Crystal  Symmetry  System  Functional  Remark  Result  observed
cubic K2SiF6  Fm-3m  -  GW (G0W0@PBE)  -  calculated Eg 11.85 eV  optical gap = 9.6 eV (powder, 7.3 K, exciton peak in synchrotron VUV luminescence excitation spectrum)
rhombohedral Sn6Ge3Si5  R3m, rhombohedral  -  PET-OMAD-S (machine-learned potential)  -  atomic volume 26.4 Å3/atom  -
hexagonal zinc telluride  P6422, hexagonal  at 4 GPa  DFT-HSE06  -  calculated minimum direct energy gap 1.668 eV; harmonic mean of the directional hole effective masses 0.295 m₀  ZnTe (F-43m) at ambient pressure: band gap = 2.28 eV (298 K); ZnTe (zincblende, F-43m) at ambient pressure: hole mass = 0.65 m_e
hexagonal manganese triiodide  P63/mcm, hexagonal  spins up-down-up-down  DFT (LDA)  -  net magnetization 0.00 μ_B/atom  -
hexagonal tin selenide  P63mc, hexagonal  -  MACE-MPA-0 (machine-learned potential)  doubtful  energy relative to the I4/mmm phase 115.6 meV/atom  -
HfNi4Zn2Ge  P4/mmm  -  optB88-vdW  -  average DOS within approximately ±0.2 eV of the Fermi level 0.590 states/eV per atom  -
monoclinic Co2Pd2Ni3 intermetallic  Cm, monoclinic  +3% shear strain between [010] and [100]  DFT-PBEsol  -  mean nearest-neighbour (NN) spacing 2.486 Å; min. Co–1NN distance 2.453 Å; distance from cobalt to the furthest atom in its first coordination sphere 2.635 Å  -
trigonal sodium titanium nitride (Na2TiN2)  P-3m1, trigonal  -  DFT-HSE06  -  atomic volume 15.0 Å3/atom  -
tetragonal vanadium tantalum germanide (VTaGe)  I4/mmm, tetragonal  -  r2SCAN-L  -  average DOS within approximately ±0.2 eV of the Fermi level 0.832 states/eV per atom  -
BaVO2H  P4/mmm  -  DFT-PBEsol  -  C13 67.88 GPa; C33 178.1 GPa; C44 78.64 GPa; maximum local spin moment 1.672 Bohr magnetons; ν_VRH 0.234; longitudinal sound speed in the polycrystalline material 6.289 km s⁻¹  -
tetragonal CrCo3 intermetallic  I4/mmm, tetragonal  +0.5% biaxial strain in the (001) plane  MEAM (force field)  -  atomic volume 11.2 Å3/atom  -
tetragonal CeCoGeH  P4/nmm, tetragonal  -2.4% biaxial strain in the (110) plane  CHGNet 0.3.0 (machine-learned potential)  doubtful: it relaxed to a cell whose proportions differ from the given one's by over 8%  E(ε) − E(0) 5.529 meV/atom; direction-averaged in-plane stress σip (positive for tension) -2.651 GPa  -
cubic Nb6InGa intermetallic  Pm-3, cubic  +1.2% uniaxial strain along [111]  DFT-r2SCAN  doubtful: the cells may differ in a second way, such as a distortion that only some of them made, so their differences needn't come from the stated change  average DOS within approximately ±0.2 eV of the Fermi level 1.271 states/eV per atom; E(ε) − E(0) -1.169 meV/atom  -
MoSeTe  Pm  -  optB88-vdW  -  average DOS within approximately ±0.4 eV of the Fermi level 0.333 states/eV per atom  -
monoclinic Ni3ZnAg2Cu9 intermetallic  Cm, monoclinic  -  PET-OMat-S (machine-learned potential)  -  bulk modulus 139 GPa  -
In4Ga3P6Sb  R3m  -  SevenNet-l3i5 (machine-learned potential)  -  wavenumber of the lowest-lying optical phonon at the Brillouin zone centre (negative if imaginary) 32.95 cm⁻¹  -
tetragonal barium cadmium tin oxide (Ba2CdSn2O7)  I4/mmm, tetragonal  at 10 GPa  SCAN  -  calculated Eg 2.38 eV  -
tetragonal YFeCd5 intermetallic  P4/mmm, tetragonal  +1.6% biaxial strain in the (110) plane  DFT-r2SCAN  not the ground state  net magnetization 0.00 μ_B/atom  -
orthorhombic TaCoNi2 intermetallic  Amm2, orthorhombic  +3% biaxial strain in the (001) plane  CHGNet 0.3.0 (machine-learned potential)  -  atomic volume 12.5 Å3/atom  -
BaBiSe2F  P4/nmm  +1% uniaxial strain along [110]  GW (G0W0@r2SCAN)  -  calculated minimum direct energy gap 1.131 eV  -
monoclinic In2SeS  Cm, monoclinic  -  HSE06+D3  doubtful: it relaxed to a cell whose proportions differ from the given one's by over 8%  calculated Eg 2.30 eV  -
Ca2Rh  Fm-3m  -  DFT-HSE06  -  average DOS within approximately ±0.2 eV of the Fermi level 0.621 states/eV per atom; mean carrier speed at the Fermi energy 5.125 10⁵ m/s  -
hexagonal titanium nickel germanide (TiNiGe)  P-6m2, hexagonal  -  DFT-HSE06  -  Debye temperature derived from elastic moduli 472.0 K  -
triclinic tantalum silver oxide (Ta2AgO6)  P-1, triclinic  -  DFT-PBEsol  -  formation energy per atom -2.23 eV/atom  -
tetragonal Ta2Pt2AlIn intermetallic  P-4m2, tetragonal  -  SevenNet-l3i5 (machine-learned potential)  without LO-TO splitting  top zone-centre optical mode 279 cm⁻¹  -
monoclinic HgSb2SeSCl2  Cm, monoclinic  +2% biaxial strain in the (100) plane  rSCAN  -  calculated Eg 1.47 eV  -
hexagonal Au3Cu intermetallic  P63/mmc, hexagonal  -  WC  -  formation energy per atom -0.01 eV/atom  Au3Cu (phase not stated): formation enthalpy = -16.1 kJ/mol (298 K)
tetragonal titanium zinc gallium germanide (Ti10Zn8GaGe)  I4/mmm, tetragonal  -  DFT-PBEsol  without LO-TO splitting  top zone-centre optical mode 312 cm⁻¹  -
LuCuCoP2  I-4m2  -  DFT-r2SCAN  -  reflectivity R(λ = 589 nm) 47.35 %; index of refraction n for 589 nm light 2.912; extinction coefficient at 589 nm 2.611; index of refraction n for 193 nm light 2.021; extinction coefficient at 193 nm 2.011  -
orthorhombic CrCo5 intermetallic  Cmmm, orthorhombic  -  DFT-PBEsol  doubtful  theoretical density 9.225 g/cm3; mean nearest-neighbour (NN) spacing 2.441 Å; lattice parameter a 3.465 Å; length of lattice vector b 10.38 Å; unit-cell edge length c 3.470 Å; average of the 12 shortest interatomic distances from the Co site 2.450 Å  -
monoclinic CaPb3Ge2O8  C2, monoclinic  -  DFT-HSE06  -  lattice parameter a 6.971 Å; length of lattice vector b 9.843 Å; unit-cell edge length c 6.964 Å; theoretical density 7.151 g/cm3; mean nearest-neighbour (NN) spacing 1.933 Å; lattice angle β of the conventional cell 114.7 °  -
orthorhombic Re3Fe3Ga2 intermetallic  Pmmm, orthorhombic  -  DFT-PBEsol  -  theoretical density 13.76 g/cm3; mean nearest-neighbour (NN) spacing 2.552 Å; lattice parameter a 3.126 Å; length of lattice vector b 4.096 Å; unit-cell edge length c 8.156 Å; average of the 12 shortest interatomic distances from the Re site 2.684 Å  -